Simulation summary

zinc-blende ZnSe (F-43m, #216) / r2SCAN+rVV10 / computed band gap: 1.83 eV [measured: band gap 2.8 eV (bulk)]
2H-AlN, at a pressure of 10 GPa / PBE0 / computed band gap: 6.71 eV [measured: AlN (adamantine, P63mc) at ambient pressure: band gap 6.2 eV (300 K)]
zinc-blende GaP (F-43m), at 2 GPa / GW (G0W0 from PBEsol) / computed band gap: 2.02 eV [measured: GaP (F-43m): band gap 2.24 eV (p-type)]
orthorhombic SiS2 / GW (G0W0 from LDA) / computed band gap: 4.25 eV
TiSiC2 (P-4m2), -3% biaxial strain in the (110) plane, other dimensions held / HSE06 hybrid DFT / computed band gap: 0.94 eV
B2 RuAl, at a pressure of 12 GPa / DFT-LDA / computed band gap: 0.00 eV [measured: RuAl (Pm-3m) at ambient pressure: band gap 0 eV (metallic, no gap)]
ordered Ta0.5Nb0.5C (P4/mmm, #123) / BLYP / computed band gap: 0.00 eV
ordered Mg0.5Hg0.5S (P-4m2, #115), uniaxial [001] strain of -3% / DFT (PBEsol) / computed band gap: 1.07 eV